Calculated properties

Within DFT-r2SCAN, ZnIn2Ga2 [P4/mbm] is found to have a Zn-site Vzz of 6.75 ×10²¹ V/m², a (Vxx − Vyy)/Vzz at the Zn site of 0.00, a magnitude of the Zn quadrupole coupling constant of 19.9 MHz, a highest-frequency Zn NQR line of 5.97 MHz, an In-site Vzz of 4.37 ×10²¹ V/m² and a (Vxx − Vyy)/Vzz at the In site of 0.04.
As measured, Ag3SBr (cubic anti-perovskite, Pm-3m) has a band gap of 0.97 eV (film, photothermal deflection spectroscopy). Ag3SBr (silver sulfide bromide) [Cmcm] was studied in DFT-HSE06, where its theoretical energy gap equals 1.36 eV.